Calculated properties

TiGe$_{2}$O$_{6}$ (space group C2) ([001] axis strained uniaxially by +1.5%) was studied in PBEsol, where its cell parameter a equals 9.494 Å, its cell length b equals 4.977 Å, its lattice constant c equals 5.866 Å, its theoretical density equals 3.465 g/cm3, its average nearest-neighbor distance equals 1.755 Å and its d$_{min}$(Ge–first shell) equals 1.741 Å. the silver bismuth oxide AgBiO$_{2}$ (space group P4mm) was studied in LDA, where its cell parameter a equals 3.995 Å, its lattice constant c equals 3.603 Å, its theoretical density equals 10.07 g/cm3, its average nearest-neighbor distance equals 2.256 Å and its min. NN distance for Bi equals 2.249 Å. Within r²SCAN, strontium peroxide (SrO$_{2}$) (space group I4/mmm) is found to have a cell parameter a of 3.545 Å, a lattice constant c of 6.691 Å, a theoretical density of 4.723 g/cm3 and an average nearest-neighbor distance of 1.865 Å. In the lab, it shows a = 3.56, c = 6.56 Å (C11 type) and a density of 4.78 g/cm³. Within PBE, barium monogermanide (BaGe) (space group Cmcm) ([100] axis strained uniaxially by +2%) is found to have a cell parameter a of 5.198 Å, a cell length b of 12.13 Å, a lattice constant c of 4.333 Å, a theoretical density of 5.106 g/cm3, an average nearest-neighbor distance of 3.086 Å and a d$_{min}$(Ge–first shell) of 2.678 Å. Measurements on BaGe (Cmcm) find a = 5.057, b = 11.942, c = 4.299 Å (on the paper's own axes). Within LDA, intermetallic Nb$_{2}$W$_{2}$Mo (space group I4/mmm) ((001) biaxial strain, ε = +4.5%) is found to have a cell parameter a of 3.312 Å, a lattice constant c of 15.43 Å, a theoretical density of 12.74 g/cm3, an average nearest-neighbor distance of 2.787 Å, a d$_{min}$(Mo–first shell) of 2.799 Å and a first-shell Mo bond distance (max.) of 2.799 Å. ordered ZnS$_{0.5}$Te$_{0.5}$ (space group P3m1) (at 0.5 GPa) was studied in PBE, where its cell parameter a equals 4.099 Å, its lattice constant c equals 6.736 Å, its theoretical density equals 4.921 g/cm3, its average nearest-neighbor distance equals 2.436 Å, its d$_{min}$(S–first shell) equals 2.346 Å and its first-shell S bond distance (max.) equals 2.458 Å. 4H-germanium (space group P6$_{3}$/mmc) ((0001) biaxial strain, ε = +4.5%) was studied in PBEsol, where its cell parameter a equals 4.182 Å, its lattice constant c equals 12.94 Å, its theoretical density equals 4.925 g/cm3, its average nearest-neighbor distance equals 2.477 Å, its d$_{min}$(Ge–first shell) equals 2.461 Å and its first-shell Ge bond distance (max.) equals 2.530 Å. Experiment gives unstrained Ge (4-layer polytype, P63/mmc) a = 3.99, c = 13.107 Å (powder X-ray diffraction refinement). Experiment gives unstrained Ge (α, Fd-3m) a density of 5.32 g/cm³. PbSnSeTe (space group P4/mmm) (+3.6% biaxial strain in the (001) plane) was studied in PBE, where its cell parameter a equals 4.643 Å, its lattice constant c equals 6.268 Å, its theoretical density equals 6.543 g/cm3, its average nearest-neighbor distance equals 3.134 Å, its d$_{min}$(Sn–first shell) equals 3.134 Å and its first-shell Sn bond distance (max.) equals 3.283 Å. the indium gallium arsenide InGa$_{2}$As$_{3}$ (space group I-4m2) ((001) biaxial strain, ε = -0.8%) was studied in PBEsol, where its cell parameter a equals 4.066 Å, its lattice constant c equals 17.61 Å, its theoretical density equals 5.465 g/cm3, its average nearest-neighbor distance equals 2.484 Å, its d$_{min}$(As–first shell) equals 2.459 Å and its first-shell As bond distance (max.) equals 2.601 Å. Within PBEsol, GeSi3O8 (space group Immm) is found to have a cell parameter a of 5.463 Å, a cell length b of 5.991 Å, a lattice constant c of 6.040 Å, a theoretical density of 4.786 g/cm3, an average nearest-neighbor distance of 1.778 Å and a d$_{min}$(Si–first shell) of 1.762 Å. 3C-silicon carbide (space group F-43m) (at 4 GPa) was studied in PBE, where its cell parameter a equals 4.353 Å, its theoretical density equals 3.229 g/cm3, its average nearest-neighbor distance equals 1.885 Å, its d$_{min}$(Si–first shell) equals 1.885 Å, its first-shell Si bond distance (max.) equals 1.885 Å and its ΔV/V$_{0}$ equals -1.801 %. As measured, SiC (β (sphalerite), F-43m) at ambient pressure has a = 4.348 Å (298 K). As measured, SiC (β, F-43m) at ambient pressure has a density of 3.2 g/cm³ (powder). Within r²SCAN, HfMoSi$_{2}$C$_{4}$ (space group P3m1) ((0001) biaxial strain, ε = -3%) is found to have a cell parameter a of 3.127 Å, a lattice constant c of 11.15 Å, a theoretical density of 6.660 g/cm3, an average nearest-neighbor distance of 1.931 Å, a d$_{min}$(Hf–first shell) of 2.058 Å and a first-shell Hf bond distance (max.) of 2.233 Å. Within PBE, neodymium oxyselenide (Nd$_{2}$O$_{2}$Se) (space group P-3m1) ((0001) biaxial strain, ε = -1%) is found to have a cell parameter a of 3.953 Å, a lattice constant c of 7.051 Å, a theoretical density of 6.952 g/cm3, an average nearest-neighbor distance of 2.491 Å, a d$_{min}$(O–first shell) of 2.347 Å and a first-shell O bond distance (max.) of 2.362 Å. In the lab, unstrained Nd2O2Se (hexagonal La2O3 type, P-3m1) shows a = 3.975, c = 6.985 Å. Within r²SCAN, HfNb$_{2}$CN$_{2}$ (space group P3m1) is found to have a cell parameter a of 3.167 Å, a lattice constant c of 7.745 Å, a theoretical density of 9.980 g/cm3, an average nearest-neighbor distance of 2.224 Å, a d$_{min}$(N–first shell) of 2.193 Å and a first-shell N bond distance (max.) of 2.258 Å. Within PBE+D3(BJ), defect chalcopyrite zinc thiogallate (space group I-4) is found to have a cell parameter a of 5.264 Å, a lattice constant c of 10.35 Å, a theoretical density of 3.857 g/cm3, an average nearest-neighbor distance of 2.299 Å and a min. NN distance for Ga of 2.292 Å. In experiments on it, a = 5.274, c = 10.44 Å (thiogallate) and the density is 3.8 g/cm³ (defect chalcopyrite, structure assignment uncertain). AgAlSSe (space group Cc) ((010) biaxial strain, ε = +1.5%) was studied in PBE, where its cell parameter a equals 8.441 Å, its cell length b equals 8.217 Å, its lattice constant c equals 6.853 Å, its theoretical density equals 4.301 g/cm3, its average nearest-neighbor distance equals 2.395 Å and its d$_{min}$(Ag–first shell) equals 2.570 Å. TlSnF3 (space group Pm-3m) (at 1.5 GPa) was studied in PBEsol, where its cell parameter a equals 4.587 Å, its theoretical density equals 6.539 g/cm3, its average nearest-neighbor distance equals 2.484 Å, its d$_{min}$(Sn–first shell) equals 2.294 Å, its first-shell Sn bond distance (max.) equals 2.294 Å and its ΔV/V$_{0}$ equals -3.016 %. intermetallic GdCr$_{6}$Ga$_{6}$ (space group Immm) was studied in PBE+U, where its cell parameter a equals 5.074 Å, its cell length b equals 8.695 Å and its lattice constant c equals 8.762 Å. the scandium indium aluminum nitride Sc$_{3}$InAl$_{2}$N$_{6}$ (space group P3m1) (at 8 GPa) was studied in PBEsol, where its cell parameter a equals 3.056 Å, its lattice constant c equals 14.98 Å, its theoretical density equals 5.312 g/cm3, its average nearest-neighbor distance equals 2.142 Å, its d$_{min}$(Sc–first shell) equals 2.165 Å and its first-shell Sc bond distance (max.) equals 2.189 Å. Within rev-vdW-DF2, WSTe (space group Pm) ((001) biaxial strain, ε = +1%) is found to have a cell parameter a of 5.824 Å, a cell length b of 3.380 Å, a lattice constant c of 13.55 Å, a theoretical density of 8.550 g/cm3, an average nearest-neighbor distance of 2.528 Å and a d$_{min}$(Te–first shell) of 2.714 Å. Within PBE, a 2D sheet of tin platinum selenide SnPt$_{2}$Se$_{6}$ is found to have a cell parameter a of 3.788 Å, a cell length b of 19.58 Å, an average nearest-neighbor distance of 2.550 Å and a separation of the outermost nuclei along the surface normal of 3.029 Å. Al3InSb4 (space group Pm-3m) was studied in PBEsol, where its cell parameter a equals 5.787 Å, its theoretical density equals 5.849 g/cm3 and its average nearest-neighbor distance equals 2.894 Å. BiSbSe3 (space group C2/m) was studied in PBE+D3(BJ), where its cell parameter a equals 14.58 Å, its cell length b equals 3.997 Å, its lattice constant c equals 9.185 Å, its theoretical density equals 7.060 g/cm3, its average nearest-neighbor distance equals 2.715 Å and its angle between the a and c axes of the conventional cell equals 93.73 degrees. Hf$_{2}$Zr$_{4}$C$_{3}$N$_{3}$ (space group C2/m) was studied in PBE, where its cell parameter a equals 10.37 Å, its cell length b equals 4.629 Å, its lattice constant c equals 6.563 Å, its theoretical density equals 8.889 g/cm3, its average nearest-neighbor distance equals 2.289 Å and its angle between the a and c axes of the conventional cell equals 108.4 degrees. Within PBEsol, CaZnAsF (space group P-6m2) (at 6 GPa) is found to have a cell parameter a of 4.801 Å, a lattice constant c of 4.403 Å, a theoretical density of 3.767 g/cm3 and an average nearest-neighbor distance of 2.201 Å. the titanium niobium silicide TiNbSi$_{4}$ (space group Amm2) ([001] axis strained uniaxially by +1.5%) was studied in PBEsol, where its cell parameter a equals 3.567 Å, its cell length b equals 3.513 Å, its lattice constant c equals 13.78 Å, its theoretical density equals 4.868 g/cm3, its average nearest-neighbor distance equals 2.500 Å and its d$_{min}$(Ti–first shell) equals 2.565 Å. Within PBE, ordered Hf$_{0.5}$Zr$_{0.5}$Si$_{2}$ (space group Pmma) ((010) biaxial strain, ε = +1%) is found to have a cell parameter a of 3.708 Å, a cell length b of 3.667 Å, a lattice constant c of 14.84 Å, a theoretical density of 6.289 g/cm3, an average nearest-neighbor distance of 2.586 Å and a d$_{min}$(Si–first shell) of 2.418 Å. Rb4VS4 (space group P-43m) was studied in PBE, where its cell parameter a equals 6.707 Å, its theoretical density equals 2.868 g/cm3, its average nearest-neighbor distance equals 2.733 Å, its d$_{min}$(V–first shell) equals 2.249 Å and its first-shell V bond distance (max.) equals 2.249 Å. Within PBEsol, the molybdenum vanadium selenide MoV$_{3}$Se$_{8}$ (space group C2/m) ((001) biaxial strain, ε = -2.4%) is found to have a cell parameter a of 10.58 Å, a cell length b of 6.416 Å, a lattice constant c of 6.290 Å, a theoretical density of 6.848 g/cm3, an average nearest-neighbor distance of 2.437 Å and a d$_{min}$(Se–first shell) of 2.425 Å. Within PBEsol, the hafnium titanium niobium nitride Hf$_{2}$TiNb$_{2}$N$_{5}$ (space group Immm) is found to have a cell parameter a of 3.109 Å, a cell length b of 4.396 Å, a lattice constant c of 15.53 Å, a theoretical density of 10.34 g/cm3 and an average nearest-neighbor distance of 2.173 Å. the ruthenium platinum nickel germanide Ru$_{2}$PtNiGe$_{4}$ (space group Pm) was studied in PBEsol, where its cell parameter a equals 5.733 Å, its cell length b equals 3.206 Å, its lattice constant c equals 12.74 Å, its theoretical density equals 10.59 g/cm3, its average nearest-neighbor distance equals 2.430 Å and its angle between the a and c axes of the conventional cell equals 90.31 degrees. Within PBEsol, ScTaSbP (space group P-6m2) ([0001] axis strained uniaxially by +2.4%) is found to have a cell parameter a of 3.689 Å, a lattice constant c of 26.69 Å, a theoretical density of 7.997 g/cm3, an average nearest-neighbor distance of 2.610 Å, a d$_{min}$(Sc–first shell) of 2.581 Å and a first-shell Sc bond distance (max.) of 2.583 Å.